Q: What does DFT-PBEsol give for SnCoRu$_2$ in No. 131?
A: The formation energy is 0.21 eV per atom.

Q: What does DFT-PBEsol give for Zr$_3$Si$_3$N$_8$ in No. 174?
A: The theoretical band gap E$_g$ is 2.08 eV.

Q: What does GLLB-SC give for Al$_2$ScGaO$_6$ in No. 146 (-2.25% biaxial strain parallel to (0001))?
A: The conduction-band effective mass is 0.48 m_e.

Task: estimate the DFT-PBE result for TiSiO4 in P2.
Answer: volume 16.7 Å³ per atom

Q: What does DFT-PBEsol give for W$_2$TiGe$_3$Si$_3$ in No. 8?
A: The theoretical band gap E$_g$ is 0.00 eV.

Q: What does PET-MAD-S 1.6+D3(BJ) (machine-learned potential) give for PtS2 in P-3m1 (+2% biaxial strain in the (0001) plane) (remark: doubtful: it relaxed to a cell whose proportions differ from the given one's by over 8%; without LO-TO splitting)?
A: The highest optical phonon frequency at Γ is 340 cm^-1.
Experiment gives PtS2 (P-3m1) a highest zone-centre phonon of 343 cm⁻¹ (film, Raman).

Q: What does DFT-PBE give for Ga$_2$In$_5$P$_4$As$_3$ in No. 160?
A: The formation energy is -0.24 eV per atom.

Task: estimate the DFT-PBEsol result for Ni3Sn-type InTi$_3$.
Answer: volume 17.5 Å³ per atom

Q: What does DFT-PBEsol give for Y$_2$Ba$_3$O$_5$F$_2$ in No. 139?
A: The theoretical band gap E$_g$ is 3.70 eV.

Q: What does DFT-PBEsol give for MnTlCs$_2$Cl$_6$ in No. 225?
A: The ρ is 4.162 g/cm³, the average nearest-neighbour interatomic distance is 2.704 Å, the a-axis lattice constant is 10.56 Å and the average Cl-site bond length (first coordination sphere) is 2.380 Å.

Task: estimate the DFT-r2SCAN result for CSiO$_4$ in No. 109 ([110] axis strained uniaxially by +1.2%).
Answer: theoretical E$_g$^dir 5.820 eV

Q: What does DFT-PBEsol give for NiCo$_3$Mn in No. 160 (at 6 GPa) (remark: doubtful)?
A: The total magnetic moment per atom is 0.82 μB/atom.

Q: What does PET-OMat-S+D3(BJ) (machine-learned potential) give for half-Heusler zirconium nickel tin in No. 216 (remark: without LO-TO splitting)?
A: The highest optical phonon frequency at Γ is 234 cm^-1.

Task: estimate the DFT-PBE result for BST50 in No. 225 (at 7.5 GPa).
Answer: a-axis lattice constant 7.861 Å, ρ 5.697 g/cm³, average nearest-neighbour interatomic distance 2.128 Å, min. Ba–1NN distance 2.779 Å, longest Ba–neighbour distance in the first coordination sphere 2.779 Å and (V − V$_0$)/V$_0$ -4.009 %

Q: What does GFN1-xTB (tight binding) give for Cu$_3$Br$_2$I in No. 139?
A: The wavenumber of the lowest-lying optical phonon at the Brillouin zone centre (negative if imaginary) is 38.18 cm^-1.

Q: What does LDA (VWN) give for Hg$_2$PCl in No. 156 (remark: doubtful)?
A: The ⟨v$_F$⟩ is 3.815 10⁵ m/s.

Task: estimate the PBE+D3(BJ) result for HfGeTi$_2$O$_8$ in No. 25 (+1.5% shear, axes [010] and [001]).
Answer: m$_h$* (harmonic average over directions) 2.337 m_e, strain energy 0.173 meV per atom and tangential stress 0.296 GPa

Task: estimate the DFT-PBEsol result for Pd2Ni7Sn3 in P3m1.
Answer: volume 13.3 Å³ per atom

Task: estimate the DFT-PBEsol result for Ni$_2$PdCoGe$_4$ in No. 6.
Answer: formation energy -0.38 eV per atom

Task: estimate the DFT-PBE result for Fe$_2$BiAlO$_6$ in No. 146.
Answer: largest single-site spin moment (m$_{max}$) 3.659 μ_B and m$_h$* (harmonic average over directions) 1.602 m_e

Q: What does DFT-PBE give for magnesium germanium nitride in No. 160?
A: The wavenumber of the lowest-lying optical phonon at the Brillouin zone centre (negative if imaginary) is 154.4 cm^-1.

Task: estimate the DFT-PBE result for ZnCd$_3$S$_2$Se$_2$ in No. 6.
Answer: conduction-band effective mass 0.09 m_e

Task: estimate the rev-vdW-DF2 result for CdSiP2 in R3m.
Answer: formation energy 0.02 eV per atom
Measurements on CdSiP2 (I-42d) find a formation enthalpy of -108.8 kJ/mol.

Task: estimate the DFT (LDA) result for SbNiO$_3$ in No. 161 (remark: not the ground state).
Answer: total magnetic moment per atom 0.32 μB/atom